DFT results

With RPA, we obtain for antifluorite Li2Se [Fm-3m, no. 225] (based on the r2SCAN crystal structure) a formation energy of -1.46 eV/atom. Experimentally, it has a formation enthalpy of -401.8 kJ/mol.
With PBE+D3, we obtain for Pb3(B3O7)(NO3) [Pnma, no. 62] a formation energy of -1.64 eV/atom.
With B3LYP, we obtain for Bi6Cu3S10I [Pnma, no. 62] (remark: it relaxed far from the starting structure) a formation energy of -0.34 eV/atom.
Calculations on NbCo3 [P63mc] with PBE yield a lattice constant a of 4.709 Å and a lattice constant c of 15.452 Å.
Calculations on β-K2SO4-type Tl2SeO4 with PBE0 (remark: it relaxed far from the starting structure) yield a formation energy of -0.83 eV/atom. In the lab, it shows a formation enthalpy of -151 kcal/mol, or -0.935 eV/atom (298 K).
With OFR2, we obtain for Nb2CAs MAX phase a volume of 14.3 Å³/atom.
Calculations on wurtzite ZnO [P63mc, no. 186] (based on the r2SCAN crystal structure) with DD-RSH-CAM with spin-orbit coupling yield a calculated band gap of 3.92 eV. When it is measured, the band gap is 3.37 eV (powder, 10 K, photoluminescence).
With PBE+D3, we obtain for rock-salt CsH [Fm-3m] a bulk modulus of 10 GPa. In experiments on it, the bulk modulus is 8 GPa (NaCl structure).
Calculations on half-Heusler TiPtSn [F-43m] with HSE06, corrected for spin-orbit coupling yield a formation energy of -0.97 eV/atom.
Calculations on AlB2-type CrB2 with r2SCAN yield a spin moment of Cr of 1.91 μB. When it is measured, the ordered moment is 0.5 μB (for Cr, in a cycloidal order, by neutron scattering, on a very thin sample).
Calculations on full-Heusler Mn2VGa with BLYP yield a spin moment of Mn of 1.42 μB and a spin moment of V of 0.81 μB. In experiments on it, the ordered moment is 1.28 μB (for Mn, with roughly 8% anti-site disorder, at 6 K, by neutron diffraction) and the ordered moment is 0.7 μB (for V, with roughly 8% anti-site disorder, at 6 K, by neutron diffraction).
Calculations on PbTaSe2 [P-6m2, no. 187] with optB86b-vdW yield a longitudinal speed of sound of 3.17 km/s, a transverse speed of sound of 1.52 km/s and a Debye temperature of 151 K. In the lab, it shows a Debye temperature of 144 K (single crystal, calorimetric, low-temperature heat capacity).
Calculations on orthorhombic TiPd martensite with r2SCAN yield a cohesive energy of 4.94 eV per atom.
Calculations on zinc-blende InP [F-43m] with PET-MAD (a learned potential that was trained on r²SCAN), at its own relaxed structure and not DFT's yield a formation energy of -0.37 eV/atom. When it is measured, the formation enthalpy is -75 kJ/mol (298 K, thermochemical tables).
Calculations on hexagonal Na3Sb [P63/mmc, no. 194] with optB86b-vdW yield a volume of 29.1 Å³/atom. When it is measured, the volume is 29.48 Å³/atom (diffraction).
With HSEsol, we obtain for cubic SrF2 [Fm-3m] a bulk modulus of 77 GPa. Experimentally, it has a bulk modulus of 70 GPa (fluorite).
With revPBE+D3, we obtain for Sm4GaSbS9 [Aea2, no. 41] a volume of 21.9 Å³/atom. Experiment gives Sm4GaSbS9 (Aea2) a volume of 22.52 Å³/atom (293 K, diffraction).
With PBE0, we obtain for chalcopyrite AgGaSe2 a lattice constant a of 6.026 Å and a lattice constant c of 11.046 Å. When it is measured, a = 5.98 Å (chalcopyrite, 300 K).
Calculations on BiO(IO3) [Pca21, no. 29] with PBE+D3 yield a lattice constant a of 5.650 Å, a lattice constant b of 11.100 Å and a lattice constant c of 5.730 Å. In experiments on it, a = 5.658, b = 11.039, c = 5.748 Å (296 K, diffraction, on the paper's own axes).
With revPBE+D3, we obtain for Ti2GaN [P63/mmc, no. 194] a volume of 12.4 Å³/atom.
With LDA, we obtain for K2FeGe3Se8 [P21, no. 4] a spin moment of Fe of 2.88 μB.
Calculations on tetragonal LaOCl [P4/nmm, no. 129] with optB86b-vdW yield a formation energy of -3.41 eV/atom. In the lab, it shows a formation enthalpy of -1018.8 kJ/mol, or -3.5197 eV/atom (tetragonal, 298 K).
With HSE06+D3, we obtain for Ru2TiSi [Fm-3m, no. 225] a calculated least direct gap of 1.34 eV.
With rVV10, we obtain for orthorhombic LiBH4 a formation energy of -0.38 eV/atom. In experiments on it, the formation enthalpy is -190.46 kJ/mol, or -0.329 eV/atom (single crystal, 298.15 K, solution calorimetry).
Calculations on rhombohedral perovskite CsGeCl3 with HSE06 yield a calculated least direct gap of 3.13 eV.
Calculations on hausmannite (Mn3O4) with PBE yield a volume of 11.3 Å³/atom. Experimentally, it has a volume of 11.21 Å³/atom (diffraction).
Calculations on M'-type YTaO4 with r²SCAN0 yield a formation energy of -3.62 eV/atom. Experiment gives it a formation enthalpy of -3.571 eV/atom (M' monoclinic, powder, 298 K, oxide melt solution calorimetry with literature oxide enthalpies).
Calculations on PrPt [Pnma] with PBEsol yield a formation energy of -1.06 eV/atom. When PrPt (Cmcm) is measured, the formation enthalpy is -206.9 kJ/mol (298 K, high temperature calorimetry).
Calculations on VAu2 [Cmcm, no. 63] with r2SCAN yield a formation energy of -0.17 eV/atom.
With r²SCAN+D3, Reuss's bound, as under hydrostatic pressure, we obtain for paraelectric SbSI [Pnma, no. 62] a bulk modulus of 19 GPa.
Calculations on hexagonal GaN (based on the r2SCAN crystal structure) with HSE06 with spin-orbit coupling yield a calculated band gap of 3.19 eV. Measurements on it find a band gap of 3.5 eV (wurtzite).
With BEEF-vdW, we obtain for rhombohedral Bi2Se3 a longitudinal speed of sound of 2.16 km/s, a transverse speed of sound of 1.24 km/s and a Debye temperature of 111 K. Experimentally, Bi2Se3 (R-3m) has a Debye temperature of 180 K.